{"compound": "Ge4InBiSb2Te10", "space_group": "Pm", "method": "AM05", "remark": "doubtful: it includes the strain energy of another functional's geometry", "heat of formation [eV atom⁻¹]": -0.07}
{"compound": "Zn2STe", "space_group": "P3m1", "system": "(11-20) surface, 8.1 Å film", "method": "HSE06@PBE", "CBM depth below vacuum [eV]": 3.13}
{"compound": "HfZrIn2", "space_group": "P21/m", "system": "(010) surface, 4.1 Å film", "method": "DFT-PBEsol", "remark": "doubtful", "density of states within about 0.2 eV of the Fermi energy [states/eV per atom]": 0.847}
{"compound": "TaTi3Si4", "space_group": "Pmmm", "method": "DFT-r2SCAN", "lattice parameter a [angstrom]": 3.577, "unit-cell parameter b [angstrom]": 4.397, "c [angstrom]": 7.536}
{"compound": "InTe", "space_group": "P63/mmc", "system": "nanosheet, number of layers: 2", "method": "HSE06@PBE", "calculated minimum vertical band gap [eV]": 1.615, "observed": "InTe (P63/mmc): band gap = 2.1 eV (film, 1 layer, scanning tunnelling spectroscopy)"}
{"compound": "GaAlO3(10-11)", "space_group": "R-3", "system": "12.1 Å slab", "method": "optB88-vdW", "calculated minimum vertical band gap [eV]": 2.717, "observed": "GaAlO3 (alloy, R-3c): band gap = 6.45 eV (film, XPS energy-loss onset)"}
{"compound": "CeFeCoP2", "space_group": "I-4m2", "method": "DFT-PBE", "volume per atom [A^3/atom]": 15.0}
{"compound": "TiSnS4", "system": "Cl substituting for S (next to 1 Sn and 2 Ti) in a sheet, under -3% of biaxial strain in its plane, 1 in 24", "method": "DFT-PBE", "calculated highest occupied to lowest unoccupied eigenvalue gap [eV]": 0.000}
{"compound": "Cu2Al3", "space_group": "P-3m1", "system": "neutral H at an interstitial site (H_i), supercell size: 30 atoms, chemical potential limit: Al-rich", "method": "RPBE", "remark": "doubtful: it includes the strain energy of another functional's geometry", "formation energy E_f [eV]": 0.83}
{"compound": "SrCu2Sb2", "space_group": "P4/nmm", "system": "(100) surface, 11.3 Å film", "method": "DFT-r2SCAN", "work function [eV]": 3.95}
{"compound": "Al2NP", "space_group": "R3m", "system": "neutral antisite P on the Al sublattice (PAl) (3-fold site), 28-atom simulation cell, with respect to the elemental phases", "method": "DFT-PBE", "remark": "doubtful: it includes the strain energy of another functional's geometry", "formation energy E_f [eV]": 3.12}
{"compound": "Fe2CoAl", "space_group": "P4/mmm", "method": "BLYP", "calculated band-gap energy [eV]": 0.00}